Computed values

NpHAt2 (R3m) by r²SCAN+rVV10 -> largest spin moment within a sphere 3.45 μB
AuPdTi2 (P4/mmm) by DFT (r2SCAN) -> largest spin moment within a sphere 0.77 μB
Co2TeO3Cl2 (P21/m) by r²SCAN+U+rVV10 -> largest spin moment within a sphere 2.58 μB, best other order less best altermagnet -12 meV per magnetic atom
Cr2Ni6Pt (C2/m) by DFT (r2SCAN) -> largest spin moment within a sphere 2.53 μB
β-CoCsO2 by r²SCAN+U -> largest spin moment within a sphere 2.70 μB, mean spin splitting in the top 1 eV of filled states 0.006 eV, mean spin splitting in the bottom 1 eV of empty states 0.002 eV, best other order less best altermagnet 0.1 meV per magnetic atom [measured: ordered moment 2.628 μB (for Co, 300 K, neutron powder diffraction)]
MnRb2Se2S (P-1) by r²SCAN+rVV10 -> largest spin moment within a sphere 2.74 μB
MnLaBaO4 (Pnma) by r²SCAN+U -> largest spin moment within a sphere 3.15 μB, best other order less best altermagnet -6.4 meV per magnetic atom
Rb3Sc2TiTe6 (C2/m) by r²SCAN+rVV10 -> largest spin moment within a sphere 0.91 μB
Co3MgP8O24 (C2) by r²SCAN+U -> largest spin moment within a sphere 2.64 μB
Pt4MnLa2Si3 (P-4m2) by DFT (r2SCAN) -> largest spin moment within a sphere 3.85 μB
Tl2FeSe2O6 (C2/m) by r²SCAN+U+rVV10 -> largest spin moment within a sphere 3.52 μB
V2MgO4 (P-1) by r²SCAN+U -> largest spin moment within a sphere 1.46 μB [measured: V2MgO4 (tetragonally distorted spinel, I-4m2): ordered moment 0.47 μB (for V, neutron diffraction)]
BaCo2(PO4)2·H2O (C2) by r²SCAN+U -> largest spin moment within a sphere 2.60 μB, best other order less best altermagnet -0.5 meV per magnetic atom
Fe2Rh9Cu (P4/mmm) by DFT (r2SCAN) -> largest spin moment within a sphere 3.37 μB
ZrGd3O (Pm-3m) by DFT (r2SCAN) -> largest spin moment within a sphere 7.06 μB
MnCoAs6 (C2/m) by DFT (r2SCAN) -> largest spin moment within a sphere 2.87 μB, mean spin splitting in the top 1 eV of filled states 0.073 eV, mean spin splitting in the bottom 1 eV of empty states 0.11 eV, largest spin polarisation of a current 17 %, best other order less best altermagnet 32 meV per magnetic atom
V6FeSn (Pm-3) by DFT (r2SCAN) -> largest spin moment within a sphere 2.28 μB
HgInVI6 (P312) by r²SCAN+U+rVV10 -> largest spin moment within a sphere 2.64 μB
NbMnGa2 (P4/mmm) by DFT (r2SCAN) -> largest spin moment within a sphere 3.64 μB
MnMo4Si3 (I4/mcm) by DFT (r2SCAN) -> largest spin moment within a sphere 2.72 μB
AlMn4Hf (F-43m) by DFT (r2SCAN) -> largest spin moment within a sphere 2.65 μB, best other order less best altermagnet -67 meV per magnetic atom
bradaczekite (NaCu4As3O12) by r²SCAN+U -> largest spin moment within a sphere 0.75 μB, best other order less best altermagnet -8.2 meV per magnetic atom
Mn8VHf3 (P3m1) by DFT (r2SCAN) -> largest spin moment within a sphere 3.18 μB
CaMnS2O8 (P-3m1) by r²SCAN+U -> largest spin moment within a sphere 4.29 μB
CaCr2O4 (Pmmn) by r²SCAN+U -> largest spin moment within a sphere 2.43 μB, best other order less best altermagnet -4.3 meV per magnetic atom [measured: CaCr2O4 (Pnma): ordered moment 2.88 μB (for Cr, 1.5 K, neutron powder diffraction)]
NaCrVO5 (C2/c) by r²SCAN+U -> largest spin moment within a sphere 1.76 μB, best other order less best altermagnet -216 meV per magnetic atom
Sn2InV2 (Cmce) by DFT (r2SCAN) -> largest spin moment within a sphere 1.98 μB, mean spin splitting in the top 1 eV of filled states 0.053 eV, mean spin splitting in the bottom 1 eV of empty states 0.057 eV, largest spin polarisation of a current 21 %, best other order less best altermagnet 14 meV per magnetic atom
CuUSn2S5 (Cmc21) by r²SCAN+rVV10 -> largest spin moment within a sphere 1.26 μB, best other order less best altermagnet -6.2 meV per magnetic atom
RuCoCr2 (Immm) by DFT (r2SCAN) -> largest spin moment within a sphere 2.58 μB
FePd6Bi (Fm-3m) by DFT (r2SCAN) -> largest spin moment within a sphere 3.61 μB
Bi2MnPdO6 (R3) by r²SCAN+U -> largest spin moment within a sphere 3.87 μB
Cr2RhTe6 (P-31m) by r²SCAN+rVV10 -> largest spin moment within a sphere 3.02 μB